* Ta2O5 [I4/mmm]: DFT-PBE volume 19.1 Å³/atom [lab value: Ta2O5 (Pmmm): volume 12.73 Å³/atom (diffraction)]
* B27-TiB, (001)-plane biaxial strain: +0.8%: DFT-PBEsol volume 10.5 Å³/atom [lab value: unstrained TiB (Pnma): volume 10.67 Å³/atom (diffraction)]
* In2NSb [No. 115], pressure: 3 GPa: DFT-PBE volume 23.6 Å³/atom
* Ga3P2Sb [No. 119], (110)-plane biaxial strain: -1.5%: PET-MAD-S 1.6+D3(BJ) (machine-learned potential) volume 22.1 Å³/atom
* SiO2 [No. 1]: DFT-PBEsol volume 17.3 Å³/atom [lab value: volume 14.74 Å³/atom (diffraction)]
* BaVO2S [No. 123]: RPBE (remark: doubtful) volume 16.3 Å³/atom
* Cu2O [No. 224], (001)-plane biaxial strain: +2.4%: MS2 volume 12.8 Å³/atom [lab value: unstrained Cu2O (Pn-3m): volume 12.96 Å³/atom (diffraction)]
* V6GeSi [No. 200], -0.5% uniaxial deformation along [001]: PET-OMat-S (machine-learned potential) volume 13.3 Å³/atom
* B1 InN: SCAN volume 12.5 Å³/atom [lab value: InN (P63mc): volume 15.39 Å³/atom (diffraction)]
* L11 NiCu: EAM (force field) volume 11.3 Å³/atom
* BaSrTi2O6 [Imm2]: MACE-MPA-0 (machine-learned potential) volume 12.9 Å³/atom
* BaMnSb2 [No. 139], +1.5% uniaxial deformation along [110]: SevenNet-l3i5 (machine-learned potential) volume 31.1 Å³/atom [lab value: unstrained BaMnSb2 (I4/mmm): volume 31.22 Å³/atom (diffraction)]